DFT results

[WC] Ba₃Cd₂Sb₄ (C2/m, #12), -1% [010] uniaxial strain: average volume per atom = 33.8 A^3/atom; vs expt.: unstrained Ba3Cd2Sb4 (C2/m): volume 34.31 Å³/atom (120 K, diffraction)
[PBEsol] Li₂BiNbO₆ (R3, #146), +1.5% [0001] uniaxial strain (remark: doubtful): directional harmonic mean hole mass ⟨1/mh*⟩⁻¹ = 2.268 m₀
[PBEsol] PtPdSi₂ (Pmn2₁, #31), uniaxially strained by +3% along [010], zero transverse strain: density of electronic states g(E) within roughly 0.2 eV on either side of the Fermi level = 0.241 states/eV per atom, strain energy = 10.61 meV atom⁻¹, uniaxial normal stress (compression negative) = 7.415 GPa
[MACE-MPA-0 (machine-learned potential)] Ga₃Al₃NAs₅ (Pmm2, #25), ε_biax = -0.8% in the (001) plane: strain energy = 0.710 meV atom⁻¹, mean in-plane stress (negative in compression) = -0.673 GPa
[TPSS] NaCu₃O₂ (R3̄m, #166): theoretical minimum vertical band gap = 1.268 eV
[PBE] hcp palladium (P6₃/mmc, #194) (remark: without LO-TO splitting): highest optical phonon frequency at Γ = 212 cm-1
[EAM (force field)] PtCu₅Al₂ (R3̄m, #166), under 2 GPa pressure: average volume per atom = 12.7 A^3/atom
[PBE] TiCrC (R3m, #160), cell parameters taken from TiMoC: net magnetization = 0.38 μB per atom
[PBEsol] Mg₄ZrSnO₈ (F4̄3m, #216): E_form = -2.71 eV per atom
[PBE+D3] Al2B2N3Sb (Pmm2): E_form = -0.16 eV per atom
[r2SCAN] HfTiN2 (C2/m): average volume per atom = 10.6 A^3/atom
[LDA] GaVO₂Se₂ (P6̄m2, #187), cell parameters taken from InVO₂Se₂: theoretical band gap = 0.00 eV